{"formula": "BaMgSnBi", "sg": "P4/nmm", "xc": "r²SCAN+rVV10", "net magnetic moment μ [Bohr magnetons per atom]": 0.00}
{"formula": "Ba2Sn3Ge3", "sg": "P-6m2", "xc": "DFT-r2SCAN", "formation energy per atom [eV atom⁻¹]": -0.40}
{"formula": "orthorhombic CsSb", "sg": "Pnma", "xc": "r²SCAN+rVV10", "modulus of elasticity in shear [GPa]": 7, "tensile modulus [GPa]": 17}
{"formula": "monoclinic Ca₂CoVO₆", "sg": "P2₁/c", "xc": "r²SCAN+U", "bulk elastic modulus [GPa]": 200}
{"formula": "CaCrTi(PO4)3", "sg": "R3c", "xc": "r²SCAN+U", "max. atomic moment [μB]": 2.39, "magnetisation μ_0M [T]": 0.00, "min(E_non-FM) − E_FM [meV per magnetic atom]": -2}
{"formula": "hexagonal SrMg₃Zn₂", "sg": "P6/mmm", "xc": "DFT-r2SCAN", "bulk elastic modulus [GPa]": 39}
{"formula": "orthorhombic ordered Hg₀.₂₅Zn₀.₇₅Te", "sg": "Pmn2₁", "xc": "DFT-r2SCAN", "high-frequency dielectric constant ε_∞ (r2SCAN)": 8.55}
{"formula": "monoclinic NaCa₂Ni₂V₂O₈(AsO₄)", "sg": "P2₁/c", "xc": "r²SCAN+U", "mass density [g/cm³]": 3.94, "decomposition energy ΔE_d (compound minus competing phases) [meV/atom]": 13}
{"formula": "tetragonal Sc₂MgIr₂Sb₂", "sg": "I-42d", "xc": "DFT-r2SCAN", "modulus of elasticity in shear [GPa]": 57, "tensile modulus [GPa]": 150}
{"formula": "cubic Ba₂SiO₄", "sg": "P2₁3", "xc": "r²SCAN0", "remark": "without LO-TO splitting", "highest optical phonon frequency at Γ [cm⁻¹]": 986, "experiment": "Ba2SiO4 (Pnma): highest zone-centre phonon = 910 cm⁻¹ (powder, Raman)"}
{"formula": "tetragonal Hf₂Ni₂GaSb", "sg": "I-42d", "xc": "DFT-r2SCAN", "modulus of elasticity in shear [GPa]": 87, "tensile modulus [GPa]": 216}
{"formula": "cubic Ca₂Tm₆CP₆", "sg": "Fm-3m", "xc": "DFT-r2SCAN", "formation energy per atom [eV atom⁻¹]": -1.35}